PdAg intermetallic (P-6m2, hexagonal) / PET-OMAD-S (machine-learned potential) / polycrystalline shear modulus in the Voigt-Reuss-Hill approximation: 52.33 GPa / E_Hill: 140.7 GPa / stiffness matrix element C11: 235.6 GPa / stiffness matrix element C12: 128.5 GPa / stiffness matrix element C13: 94.78 GPa / stiffness matrix element C33: 249.7 GPa
tungsten (W), under uniaxial strain of +0.75% in the [110] direction / OFR2 / calculated band-gap energy: 0.00 eV; vs expt.: unstrained W (Im-3m): band gap 0 eV (a metal, no gap)
Ti3InSi2 (P4/mmm) / r²SCAN / density of electronic states g(E) within roughly 0.2 eV on either side of the Fermi level: 0.580 states/eV per atom / unscreened plasma energy averaged over polarisation directions: 3.954 eV / Drude plasma frequency for light polarized in the basal plane: 4.483 eV / unscreened plasma frequency along c: 2.586 eV / (ρλ)_avg over directions: 13.94 10⁻¹⁶ Ω m² / ab-plane ρ × λ: 10.79 10⁻¹⁶ Ω m²
Pt5InGa intermetallic (P4/mmm, tetragonal) / PET-MAD-S 1.6 (machine-learned potential) / polycrystalline shear modulus in the Voigt-Reuss-Hill approximation: 61.68 GPa / E_Hill: 165.8 GPa / stiffness matrix element C11: 245.0 GPa / stiffness matrix element C12: 141.1 GPa / stiffness matrix element C13: 150.1 GPa / stiffness matrix element C33: 223.2 GPa
TaNbMo2 (Fm-3m) / HSE (remark: doubtful: it includes the strain energy of another functional's geometry) / E_f: -0.17 eV per atom
GaAlN2 (gallium aluminum nitride) (R3m, rhombohedral) / r²SCAN+D3(BJ) / mean atomic volume: 11.0 Å³/atom
NaClF2 (R-3m, rhombohedral) / r²SCAN / mean atomic volume: 16.8 Å³/atom
In2PSb (Pmn2_1, orthorhombic) / vdW-DF3-opt2 / calculated band-gap energy: 0.00 eV
Mg2Ti2Pd intermetallic (I4/mmm, tetragonal) / PET-OMAD-S (machine-learned potential) / mean atomic volume: 17.7 Å³/atom
B2PAs (P-4m2, tetragonal), under uniaxial strain of -2.4% in the [100] direction / PET-MAD-S 1.6 (machine-learned potential) / mean atomic volume: 12.4 Å³/atom
BaScAgSe3 (Cmcm) / r²SCAN / E_f: -1.66 eV per atom
CaY2InO (calcium yttrium indium oxide) (P4/mmm, tetragonal) / HSE / E_f: -1.49 eV per atom
BaCa2O3 (barium calcium oxide) (Immm, orthorhombic) / rigid-ion Morse (force field) / lowest optical-branch frequency at the BZ center (negative for an imaginary mode): 26.73 cm-1
Sc3Al4Ge2 (scandium aluminum germanide) (P-62m, hexagonal) / r²SCAN / phonon-limited in-plane resistivity ρab at 300 K: 84.15 uOhm cm / ρph(300 K) along c: 63.64 uOhm cm / electron-phonon coupling strength λ: 0.513 / mean free path le of conduction electrons at 300 K: 3.369 nm
PdSn2 (Fm-3m) / GGA-PBEsol (remark: without LO-TO splitting) / highest Γ-point phonon frequency: 143 cm-1
PtAg intermetallic (P-6m2, hexagonal) / GGA-PBEsol / lowest optical-branch frequency at the BZ center (negative for an imaginary mode): 63.91 cm-1 / phonon-limited in-plane resistivity ρab at 300 K: 4.171 uOhm cm / ρph(300 K) along c: 4.631 uOhm cm / electron-phonon coupling strength λ: 0.208 / mean free path le of conduction electrons at 300 K: 22.52 nm